Computed values

r2SCAN predicts that IrRu<sub>5</sub> (Cmmm) (under biaxial strain of -3% in the (001) plane, other dimensions fixed) has a mean NN distance of 2.598 Å, a shortest Ru–neighbor distance in the first coordination shell of 2.587 Å and a largest Ru–ligand distance in the first coordination shell of 2.655 Å. rev-vdW-DF2 predicts that β-V<sub>2</sub>O<sub>5</sub> (+2% equibiaxial strain in (001)) has a calculated band gap of 1.30 eV. Experimentally, unstrained V2O5 (orthorhombic layered (Pmmn)) has an optical gap of 2.3 eV (single crystal, 300 K, transmission EELS). SCAN0 gives ordered PbS<sub>0.25</sub>Se<sub>0.5</sub>Te<sub>0.25</sub> (I-42m) a calculated smallest direct gap of 1.736 eV. HSE06 predicts that MgAl<sub>2</sub>P<sub>2</sub> (P6<sub>3</sub>/mmc) has a calculated smallest direct gap of 2.208 eV. r2SCAN predicts that PbTi<sub>2</sub>SiO<sub>6</sub> (Fm-3m) (pressurized to 8 GPa) has an a-axis lattice constant of 7.695 Å, a calculated density of 6.225 g/cc, a mean NN distance of 2.083 Å and a mean Si-site bond distance (CN = 12) of 2.721 Å. HSE06 predicts that ordered Cs<sub>1.5</sub>Rb<sub>1.5</sub>Bi (P3m1) has a volume per atom of 55.6 Å³/atom. HSE06+D3(BJ) predicts that C12H12Cl4AgN2 (P-1, #2) (in the unit cell of C12H12Cl4CuN2) (remark: doubtful: a missing or small moment may come from starting with too little spin, or none) has an electronic density of states near the Fermi level (within about 0.4 eV) of 0.083 states/eV per atom. PET-OMAD-S (machine-learned potential) gives BaPd2AsSb (I4/mmm) (+4.5% shear strain between [001] and [110]) an elastic strain energy of 5.511 meV atom⁻¹ and a shear component of the stress tensor of 1.764 GPa. rVV10 predicts that C<sub>6</sub>H<sub>4</sub>N<sub>2</sub>O<sub>4</sub> (P2<sub>1</sub>/c) has a 50th-percentile optical transition energy of 5.173 eV. r2SCAN predicts that SrMg<sub>2</sub>Ti<sub>2</sub>O<sub>7</sub> (P1) (remark: doubtful) has a hole conductivity effective mass (directional harmonic mean) of 1.793 m0. GAM gives Al<sub>6</sub>C<sub>3</sub>N<sub>2</sub> (R-3m) a ΔH<sub>f</sub> of 0.30 eV/atom. mBJ predicts that HgAlInS2Te2 (C2) has a hole conductivity effective mass (directional harmonic mean) of 0.469 m0.